First-principles data

Q: What does PET-MAD-S 1.6 (machine-learned potential) give for PtInSn in F4̄3m?
A: The K0 is 85 GPa.

Task: estimate the optB88-vdW result for pyrite-type silica in Pa3̄ (at 8 GPa).
Answer: theoretical minimum direct band gap 4.311 eV
As measured, SiO2 (P42/mnm) at ambient pressure has an optical gap of 8.75 eV (single crystal, 290 K, optical absorption threshold).

Q: What does PET-MAD-S 1.6 (machine-learned potential) give for TiRuIrAl in P4mm (uniaxially strained by +3% along [001])?
A: The strain energy is 13.37 meV atom⁻¹ and the σ_uniaxial (tensile > 0) is 9.565 GPa.

Task: estimate the PBEsol result for wurtzite boron nitride ((0001) biaxial strain, ε = +1.5%).
Answer: static k value 7
In experiments on unstrained BN (phase not stated), the static permittivity is 4.1 (298 K).

Task: estimate the PET-OMat-S (machine-learned potential) result for ZrNbSi2 in P21/m (remark: without LO-TO splitting).
Answer: highest optical phonon frequency at Γ 417 cm-1

Task: estimate the PBE result for BaAg₂Se₂ in P3̄m1.
Answer: E_f -0.9 eV per atom

Task: estimate the PBEsol result for SnC in P63mc.
Answer: electron effective mass 0.08 m₀

Task: estimate the PBEsol result for NaAuCl2 in Amm2 (at 2 GPa).
Answer: DOS within ~0.2 eV of EF 0.085 states/eV per atom

Task: estimate the PW91 result for Zr2TaCo2Si3 in Cmc21 (remark: doubtful: it includes the strain energy of another functional's geometry).
Answer: E_f -0.8 eV per atom

Q: What does PBEsol give for monoclinic WO3 in P21/c?
A: The theoretical band gap is 1.3 eV.
When it is measured, the band gap is 2.7 eV (indirect).

Task: estimate the r2SCAN+D3(BJ) result for cubic rubidium sulfide.
Answer: V/N 38 A^3/atom
When Rb2S (Fm-3m) is measured, the volume is 37.31 Å³/atom (diffraction).

Task: estimate the WC result for a freestanding sheet of ordered GaSe₀.₅S₀.₅.
Answer: theoretical band gap 2.3 eV

Q: What does PBEsol give for Sn₃SSe₂ in Cmcm?
A: The relative energy vs. I4/mmm ordering is -0.629 meV atom⁻¹.

Task: estimate the MACE-MPA-0 (machine-learned potential) result for MoCoSi in P6̄2m.
Answer: C44 173.3 GPa, ν_VRH 0.318, polycrystalline P-wave velocity 7.049 km/s, polycrystalline shear wave velocity 3.644 km/s and Debye temperature (elastic) 525.1 K

Task: estimate the PBE result for Ta₂WCN₂ in Pm ((010) biaxial strain, ε = +1.2%).
Answer: longest N–X distance (X = first-shell neighbor) 2.194 Å and strain perpendicular to the (010) plane -0.506 %

Q: What does PET-OMat-S (machine-learned potential) give for AlVO3 in Pm-3m (remark: without LO-TO splitting)?
A: The highest optical phonon frequency at Γ is 843 cm-1.